Formula & Space group & Theory & Result & experiment \\
\hline
CaNiCuSi & #160 & r²SCAN & number of 3d electrons per nickel atom in filled states 9.0; nickel 3d band centre (filled states only, Fermi level at zero) -2.00 eV; number of 3d electrons per copper atom in filled states 9.7; copper 3d band centre (filled states only, Fermi level at zero) -3.64 eV; number of 3p electrons per silicon atom in filled states 3.7; silicon 3p band centre (filled states only, Fermi level at zero) -3.43 eV & - \\
Ba2MnAs2 & #72 & r²SCAN+rVV10 & hole effective mass along c 0.78 m_0; hole effective mass along the a axis 1.1 m_0; hole eff. mass (b direction) 1.5 m_0 & - \\
Sr3GeSe4 & #31 & HSE & computed VBM–CBM gap 2.51 eV & - \\
Tl2SeCl6 & #225 & r²SCAN+rVV10 & NN Se–Cl separation 2.41 Å; NN Tl–Cl separation 3.46 Å & - \\
NaInGe2O6 pyroxene & - & r²SCAN & volume per atom 12.4 Å³/atom & volume 12.54 Å³/atom (293 K, diffraction) \\
AlTaO4 & #30 & r²SCAN + SOC & valence-band spin-splitting energy 0.00 meV; spin splitting of the conduction band 45 meV & - \\
As & #164 & r²SCAN+rVV10 & interband part of Im ε(ω) at a photon energy of 3 eV 11; interband part of Im ε(ω) at a photon energy of 5 eV 12 & - \\
La3Au2In & #123 & r²SCAN & computed band gap with SOC 0.00 eV & - \\
CaIn3Bi2 & C2/c & r²SCAN+rVV10 & calcium electric field gradient (V_zz) 1.43 ×10²¹ V/m²; calcium electric field gradient (EFG) asymmetry parameter 0.11; size of the Ca NMR quadrupolar coupling C_Q 1.41 MHz; max. NQR freq. (Ca) 0.302 MHz; bismuth electric field gradient (V_zz) -32.7 ×10²¹ V/m²; bismuth electric field gradient (EFG) asymmetry parameter 0.24 & - \\
NaV3F10 & #15 & r²SCAN+U & mean Na Bader volume 8.8 Å3; mean V Bader volume 7.9 Å3; mean F Bader volume 15.7 Å3 & - \\
HfFe4Ga & #216 & r²SCAN & density of electronic states at ε_F 0.87 per eV per atom & - \\
K3Ca2US6 & #12 & r²SCAN+rVV10 & volume per atom 25.9 Å³/atom & - \\